Calculated properties

1. ordered Hg0.25Zn0.75O (space group Pmn2_1, No. 31), substitutional F impurity at the O site (site 2 of 3), on 1 of 16 sublattice sites: r²SCAN (remark: doubtful) substitution energy -1.07 eV
2. HfAu2Zn (space group Fm-3m, No. 225): GGA-PBEsol ΔEf -0.46 eV atom⁻¹
3. PtAgO2 (space group P2/m, No. 10): MACE-MPA-0 (machine-learned potential) ΔEf -0.46 eV atom⁻¹
4. MgCdZn4O6, (100) film, about 13 Å thick ({001} on the underlying tetragonal axes): TASK electron affinity 2.95 eV
5. rhombohedral GeTe, substitutional Co impurity at the Ge site, on 1 of 16 sublattice sites: GGA-PBEsol (remark: doubtful: the moment doesn't fit the electron count, so bands are partly filled on this k-mesh) total spin magnetic moment of the cell 1.75 μ_B, largest single-site spin moment (m_max) 1.348 μ_B
6. Sb2Te3, substitutional S impurity at the Te site (3-fold site) in a sheet, on 1 of 36 sublattice sites: LDA VBM depth below vacuum 5.18 eV
7. Ba2FeTaO6 (space group P4/mmm, No. 123): r²SCAN (remark: not the ground state) electronic DOS in a window of about ±0.4 eV centered on the Fermi energy 0.136 states/eV per atom, spin polarization near EF -64.31 %, largest single-site spin moment (m_max) 3.928 μ_B
8. Fe2Co2Ni (space group R3m): HSE12s calculated band gap Eg 0.00 eV
9. MgZrAl (space group P-62m, No. 189), substitutional Cd impurity at the Al site (next to 2 Al, 3 Mg and 6 Zr), on 1 of 9 sublattice sites: r²SCAN lattice parameter a 7.925 Å, c-axis lattice parameter 3.321 Å, average distance from the dopant site to its 11 nearest neighbors 3.046 Å, relative variation of the volume per atom 0.947 %
10. NbPtGe (space group Pnma, No. 62): optB88-vdW electronic DOS in a window of about ±0.4 eV centered on the Fermi energy 0.613 states/eV per atom
11. Nb6Ta4MoTi (space group Imm2, No. 44): GGA-PBEsol ΔEf -0.01 eV atom⁻¹
12. Ba2AlNbO6 (space group P4/mmm, No. 123), neutral native Al interstitial, simulation box of 30 atoms: GGA-PBEsol (remark: doubtful: the moment doesn't fit the electron count, so bands are partly filled on this k-mesh) total spin magnetic moment of the cell 1.631 μ_B, largest single-site spin moment (m_max) 0.278 μ_B
13. MgSc4C2S (space group P-6m2, No. 187), (11-20) face, 6.7 Å thick layer: LDA (remark: doubtful: it includes the strain energy of another functional's geometry) γ_surf 1.61 J/m²
14. Ca4Pd3PtIn2 (space group P1): r²SCAN B0 67 GPa
15. Y5ScAl4 (space group P4/mmm), neutral Y-on-Al antisite (site 2 of 2), 40-atom cell, from the pure elements: GGA-PBEsol formation energy 1.33 eV
16. CaMnIrGe2 (space group I-4m2, No. 119), (100) face, 8.0 Å thick layer: PBEsol+DMFT calculated band gap Eg 0.00 eV
17. YPdTl (space group P31m), neutral Pd-on-Tl antisite, 27-atom cell, from the pure elements: HSE06 (remark: doubtful: it includes the strain energy of another functional's geometry) formation energy -0.24 eV
18. MgRhCoSi (space group F-43m, No. 216), (110) face, 4.1 Å thick layer: vdW-DF3-opt2 (remark: doubtful: it includes the strain energy of another functional's geometry) γ_surf 1.51 J/m²
19. GaAl3N2As2 (space group P3m1, No. 156), neutral As vacancy (next to 4 Al), 32-site supercell, all Δμ = 0 relative to the elemental phases: HSE06 (remark: doubtful: it includes the strain energy of another functional's geometry) formation energy 2.06 eV
20. Mg3PtGa3Ge2 (space group P-62m, No. 189), (10-10) face, 17.5 Å thick layer: r2SCAN+D3(BJ) electronic DOS in a window of about ±0.2 eV centered on the Fermi energy 0.240 states/eV per atom
21. VNi2Ga (space group Fm-3m, No. 225): r²SCAN lattice parameter a 5.741 Å [experimental value: a = 5.806 Å (diffraction)]
22. InGa5Se2S4 (space group Cm, No. 8): r2SCAN+D4 calculated widest gap in the density of states around EF 1.615 eV, calculated occupied-unoccupied gap 1.615 eV
23. Sr2CaZn9 (space group C2/m, No. 12), neutral Sr vacancy, simulation box of 36 atoms: AM05 electronic DOS in a window of about ±0.4 eV centered on the Fermi energy 0.473 states/eV per atom
24. CoNi4Cu3 (space group P3m1, No. 156): EAM (force field) C44 48.46 GPa, Poisson's ratio νH in the Hill approximation 0.299
25. RhAg2Zn5 (space group I4/mmm, No. 139): HSE06 calculated band gap Eg 0.00 eV
26. Y2FeC2 (space group C2/m, No. 12), neutral C vacancy (next to 1 Fe), simulation box of 30 atoms: HSE06 electronic DOS in a window of about ±0.4 eV centered on the Fermi energy 0.307 states/eV per atom, spin polarization near EF -20.00 %, total spin magnetic moment of the cell 12.11 μ_B, largest single-site spin moment (m_max) 2.759 μ_B
27. orthorhombic RuB2, (100) face, 14.3 Å thick layer: GGA-PBEsol work function 5.10 eV
28. YGa2AlN4 (space group Pmm2, No. 25), neutral Ga vacancy, 32-site supercell, all Δμ = 0 relative to the elemental phases: SOGGA (remark: doubtful: it includes the strain energy of another functional's geometry) formation energy 6.93 eV
29. TiMoSi (space group Pnma, No. 62): HISS electronic DOS in a window of about ±0.4 eV centered on the Fermi energy 0.332 states/eV per atom
30. CdMg2Zn2O5 (space group C2, No. 5): SCAN onset energy of strong light absorption (abs. coeff. 10/μm) 3.200 eV, reflectance R at λ = 589 nm 12.66 %, 589 nm refractive index 2.072, imaginary part of the refractive index at 589 nm 0.228, 193 nm refractive index 1.993, imaginary part of the refractive index at 193 nm 0.459
31. Hf2SSe3 (space group P2/m), sheet, 2 layers: rVV10 direction-averaged hole mass mh (harmonic mean) 0.196 m_0
32. 1T-SiTe2 (space group P-3m1), Ag substituting for Si, 1 in 9: vdW-DF-C09 (remark: doubtful: it includes the strain energy of another functional's geometry) substitution energy 0.48 eV